DFT results

## barium silicide (BaSi$_{2}$) [P6/mmm, hexagonal], (11$\bar{2}$0) facet, 4.1-Å-thick slab
PW91 results
E$_{vac}$ − E$_{F}$: 3.31 eV

## ordered PdSe$_{0.5}$Te$_{0.5}$(11$\bar{2}$0) surface [P$\bar{6}$m2, hexagonal], 6.1-Å-thick slab
GGA-PBE results
E$_{vac}$ − E$_{F}$: 4.76 eV

## C14 HfAl2 [P63/mmc], (10-10) surface, 13.6 Å film
GGA-PBEsol results
E$_{vac}$ − E$_{F}$: 3.96 eV

## Cu, (110) film, about 8 Å thick, with Ni for the outermost Cu
GGA-PBEsol results
E$_{vac}$ − E$_{F}$: 4.63 eV

## metallic rhodium (Rh), (111) facet, 6.6-Å-thick slab
GGA-PBEsol results
E$_{vac}$ − E$_{F}$: 5.20 eV
expt.: work function = 5.46 eV (single crystal, (111) face, recommended value from a review of measurements)

## niobium monoarsenide (NbAs) [I4$_{1}$md, tetragonal], (110) facet, 3.6-Å-thick slab
optB88-vdW results
E$_{vac}$ − E$_{F}$: 4.37 eV

## MoPtNi [Imm2], (100) surface, 6.7 Å film
GGA-PBE results
E$_{vac}$ − E$_{F}$: 4.43 eV

## AgCoNiAl$_{3}$(11$\bar{2}$0) surface [P3m1, trigonal], 4.2-Å-thick slab
GGA-PBE results
E$_{vac}$ − E$_{F}$: 4.58 eV